Simulation summary

Experimentally, Ba (Im-3m) has a volume of 63.44 Å³/atom (300 K, diffraction).
Task: estimate the DFT (PBEsol) result for Ba (space group I4/mmm).
Answer: volume 58.4 Å³ per atom

Task: estimate the PET-OMat-S (machine-learned potential) result for Al4 B4 N7 P1 (space group Pm, No. 6) (remark: doubtful: it includes the strain energy of another functional's geometry).
Answer: energy of formation -0.78 eV per atom

Task: estimate the DFT (PBE) result for a two-dimensional (2D) nanosheet of Cl3 Cr2 F3.
Answer: net moment 0.75 μB per atom

Q: What does DFT (LDA) give for the vanadium niobium molybdenum silicide VNb2MoSi8 (space group P4/mmm, No. 123)?
A: The volume is 13.5 Å³ per atom.

Task: estimate the hybrid DFT (HSE06) result for ordered Mg2Ge0.5Si0.5O4 (space group P3m1, No. 156).
Answer: computed smallest direct gap 5.824 eV

Q: What does DFT (LDA) give for B2 TiOs (space group Pm-3m, No. 221)?
A: The density of states within about 0.2 eV of the Fermi level is 0.201 states/eV per atom and the mean Fermi velocity is 7.612 10⁵ m/s.

Q: What does GLLB-SC give for a two-dimensional (2D) nanosheet of lithium bismuth bromide LiBiBr4?
A: The mean electron mass is 0.43 electron masses.

Q: What does hybrid DFT (HSE06) give for a two-dimensional (2D) nanosheet of Mo1 Se1 Te1 (+1.5% in-plane biaxial strain)?
A: The computed band gap is 1.64 eV.

Q: What does AM05 give for the lead zirconium niobium oxide Pb2ZrNbO6 (space group P4/mmm, No. 123) ((001)-plane biaxial strain: +2%)?
A: The density of states within about 0.2 eV of the Fermi level is 0.462 states/eV per atom.

Task: estimate the GW (G₀W₀@PBEsol) result for ordered In0.5Ga0.5P0.5As0.5 (space group P3m1, No. 156).
Answer: computed smallest direct gap 0.990 eV

Q: What does DFT (PBE) give for the Ir-Ag compound IrAg3 (space group Pmm2, No. 25)?
A: The volume is 16.8 Å³ per atom.

Task: estimate the DFT (PBEsol) result for ordered Nb4NiSn0.5Si0.5 (space group P422, No. 89).
Answer: lattice constant a 6.250 Å, lattice constant c 5.050 Å, density 8.479 g/cm³, mean distance to the nearest neighbour 2.550 Å, shortest distance from Sn to its first shell of neighbours 2.525 Å and longest distance from Sn to its first shell of neighbours 2.797 Å

Q: What does DFT (LDA) give for the calcium palladium silicide CaPd2Si2 (space group I4/mmm, No. 139)?
A: The density of states within about 0.2 eV of the Fermi level is 0.523 states/eV per atom.

Q: What does DFT (PBEsol) give for the aluminum tantalum oxide AlTaO4 (space group P-4m2, No. 115) (remark: doubtful)?
A: The mean electron mass is 0.79 electron masses.

Q: What does DFT (PBEsol) give for Ni3Sn2Sb2 (space group C2/m)?
A: The shortest distance from Sb to its first shell of neighbours is 2.604 Å and the longest distance from Sb to its first shell of neighbours is 2.707 Å.

Task: estimate the DFT (PBEsol) result for the indium gallium aluminum phosphide In2Ga3AlP6 (space group Cm, No. 8).
Answer: mean electron mass 0.17 electron masses